{"formula": "monoclinic Sr2CaWO6", "sg": "C2/m, #12", "xc": "HSE06", "calculated electronic band gap [eV]": 4.6, "expt.": "Sr2CaWO6 (double perovskite, P21/c): band gap = 3.51 eV (powder, optical gap quoted from earlier work)"}